DFT (LDA) gives AlAg (space group P-3m1) (2 + 2 superlattice) an average volume per atom of 15.9 Å^3/atom. Experiment gives AlAg (R-3m) a volume of 17.18 Å³/atom (diffraction).

DFT-r2SCAN predicts that BaSrNi2S6 (space group P-3m1) (2 + 2 superlattice) has an average volume per atom of 21.0 Å^3/atom.

DFT-r2SCAN predicts that LaGaSe2 (space group Pmn21) has an average volume per atom of 25.0 Å^3/atom.

SevenNet-l3i5 (machine-learned potential) gives Ni4CuAu (space group P-3m1) (2 + 2 superlattice) an average volume per atom of 12.5 Å^3/atom.